| Compound | Space group | System | Functional | Remark | Result | lab value |
|---|---|---|---|---|---|---|
| B2 MnNi | - | uniaxial [001] strain of +2%, laterally clamped | r2SCAN meta-GGA | - | net magnetic moment μ 2.42 μB per atom | - |
| Zn$_2$HgMgTeSe$_3$ | Cm | (001) biaxial strain, ε = -1.5% | GGA-PBEsol | - | harmonic mean of the directional hole effective masses 0.198 m_e; energy relative to the unstrained structure 2.182 meV atom⁻¹; avg. in-plane stress (+ = tension) -0.859 GPa | - |
| SnCd$_3$Se$_4$ | I-42m | - | r2SCAN meta-GGA | doubtful | electron effective mass m* 0.80 m_e | - |
| Ge$_2$Cd$_2$STe$_3$ | P4/mmm | - | GGA-PBEsol | - | V/N 24.8 Å^3/atom | - |
| AlGaAgNaO$_4$ | I-4 | I-4 chemical order, 33% hetero-pairs | r2SCAN meta-GGA | - | relative energy vs. the I-4 ordering with 100% heteroatomic pairs -2.935 meV atom⁻¹ | - |
| SnNb$_2$Ca$_2$Ge | Cmcm | - | GGA-PBEsol | - | V/N 22.7 Å^3/atom | - |
| OsGaO4 | P21/c | - | GGA-PBEsol | - | V/N 10.4 Å^3/atom | - |
| Al$_2$CaS$_4$ | I422 | - | PET-OMAD-S (machine-learned potential) | - | V/N 21.2 Å^3/atom | - |
| CoFe$_3$Mo$_2$ | P6$_3$/mmc | - | MACE-MPA-0 (machine-learned potential) | - | Voigt–Reuss–Hill shear modulus 92.77 GPa; Young's modulus E in the Hill approximation 241.3 GPa; stiffness matrix element C11 323.3 GPa; stiffness matrix element C12 116.8 GPa; stiffness matrix element C13 141.6 GPa; stiffness matrix element C33 378.9 GPa | - |
| SnSbF$_5$ | P1 | - | vdW-DF-C09 | - | theoretical minimum direct band gap 3.768 eV | - |
| Al$_5$Cu$_4$Rh | C2/m | (010) biaxial strain, ε = +4.5% | r2SCAN meta-GGA | - | longest Cu bond length in the first coordination shell 2.983 angstrom; strain component in the direction normal to (010) -3.072 % | - |
| KSbSe2 | P4/mbm | - | GGA-PBEsol | - | theoretical energy band gap 0.00 eV | - |
| Zn$_2$Cd$_4$MgTe$_7$ | Imm2 | under uniaxial strain of -1% in the [100] direction | r2SCAN meta-GGA | - | longest Zn bond length in the first coordination shell 2.689 angstrom; mean ε$_{trans}$ 0.314 % | - |
| HgTe | P3221 | -3.6% uniaxial strain along [0001] | HSE06 hybrid DFT | - | V/N 33.0 Å^3/atom | unstrained HgTe (F-43m): volume 33.50 Å³/atom (diffraction) |
| PdIn2F5 | P4/mmm | +2% biaxial strain in the (001) plane, other dimensions held | LAK | - | DOS near E$_F$ (about ±0.2 eV) 0.067 states/eV per atom | - |
| Ni$_4$Pt$_3$Fe | Immm | - | r2SCAN meta-GGA | - | V/N 12.7 Å^3/atom | - |